{"formula": "Ta5Pt", "sg": "Cmmm", "xc": "PET-OMat-S (machine-learned potential)", "lowest optical phonon at the zone centre (negative if imaginary) [cm⁻¹]": 88.23}
{"formula": "K2Li4BiSb", "sg": "Pmm2", "xc": "HISS", "remark": "without LO-TO splitting", "highest zone-center phonon frequency [cm-1]": 397}
{"formula": "CaPdZnGe", "sg": "R3m", "xc": "rVV10", "volume [Å³/atom]": 21.2}
{"formula": "Ba2YZrO6", "sg": "C2/m", "xc": "r²SCAN", "density of states within about 0.2 eV of the Fermi level [states/eV per atom]": 1.031}
{"formula": "GdTaO4", "sg": "P2/c", "case": "+1.5% shear strain between [010] and [100]", "xc": "PBEsol", "largest spin moment on one atom [μB]": 6.870, "energy relative to the unstrained cell [meV/atom]": 0.624, "shear stress [GPa]": 1.072}
{"formula": "Mo6B3C", "sg": "Amm2", "case": "-1.5% biaxial strain in the (001) plane, other dimensions held", "xc": "PBEsol", "remark": "without LO-TO splitting", "highest zone-center phonon frequency [cm-1]": 609}
{"formula": "HfIrRhNi", "sg": "Pmmm", "xc": "HSEsol", "density of states within about 0.2 eV of the Fermi level [states/eV per atom]": 0.584, "mean Fermi velocity [10⁵ m/s]": 4.616}
{"formula": "CGe2Pb4Si", "sg": "I-42m", "xc": "PET-MAD-S 1.6 (machine-learned potential)", "bulk modulus [GPa]": 52}
{"formula": "Zr2BiSb", "sg": "R3m", "case": "-1.5% uniaxial strain along [0001]", "xc": "PET-MAD-S 1.6 (machine-learned potential)", "lowest optical phonon at the zone centre (negative if imaginary) [cm⁻¹]": 109.0}
{"formula": "ordered Zn0.5Mg0.5Se0.25Te0.75", "sg": "R3m", "case": "-1% uniaxial strain along [11-20]", "xc": "GW (G0W0@r²SCAN)", "calculated band gap [eV]": 2.77}
{"formula": "CsRb3Te2", "sg": "P-4m2", "xc": "PET-OMat-S (machine-learned potential)", "lowest optical phonon at the zone centre (negative if imaginary) [cm⁻¹]": 38.96}
{"formula": "ordered Ga1.5Al0.5NAs", "sg": "Pmm2", "xc": "HSE06", "calculated band gap [eV]": 0.00}
{"formula": "MgHfAgZn", "sg": "F-43m", "xc": "r²SCAN", "density [g/cm³]": 8.728, "mean distance to the nearest neighbour [Å]": 2.853, "lattice constant a [Å]": 6.590, "mean distance from the Ag site to its 8 nearest neighbours [Å]": 2.853}
{"formula": "Ti4WIr3", "sg": "I4/mmm", "xc": "PET-OMat-S (machine-learned potential)", "remark": "without LO-TO splitting", "highest zone-center phonon frequency [cm-1]": 341}
{"formula": "MgMnTeO6", "sg": "P312", "xc": "LDA+U", "remark": "not the ground state", "calculated band gap [eV]": 2.02}
{"formula": "CdPSeS2", "sg": "C2/m", "xc": "LMBJ", "remark": "doubtful", "hole mass (harmonic mean over directions) [m_e]": 1.031}
{"formula": "Mn2HgSeTe2", "sg": "Cm", "xc": "PBEsol", "remark": "not the ground state", "formation energy [eV/atom]": -0.04}
{"formula": "MoAgNi2", "sg": "I-4m2", "case": "on the lattice of MoRuNi2", "xc": "HSE06", "density of states within about 0.2 eV of the Fermi level [states/eV per atom]": 0.559, "spin polarisation near the Fermi level [%]": -19.21, "largest spin moment on one atom [μB]": 0.519}
{"formula": "Sr2AuO4", "sg": "I4/mmm", "xc": "LDA", "bulk modulus [GPa]": 137}
{"formula": "AgSnGaF6", "sg": "P3", "case": "+1.5% biaxial strain in the (0001) plane", "xc": "BEEF-vdW", "calculated smallest direct gap [eV]": 3.849}
{"formula": "LiGaTe2", "sg": "P3m1", "xc": "PBEsol", "lowest optical phonon at the zone centre (negative if imaginary) [cm⁻¹]": 31.89}
{"formula": "Mg2Cd2Zn2Te5S", "sg": "C2", "xc": "r²SCAN", "static dielectric constant": 9.6}
{"formula": "SrTiO3", "sg": "R3c", "xc": "r²SCAN", "volume [Å³/atom]": 12.0, "measured": "SrTiO3 (Pm-3m): volume = 11.85 Å³/atom (diffraction)"}
{"formula": "Y3LiCu2", "sg": "P4/mmm", "case": "on the lattice of Y3PdCu2", "xc": "r²SCAN+D3(BJ)+SOC", "calculated band gap [eV]": 0.00}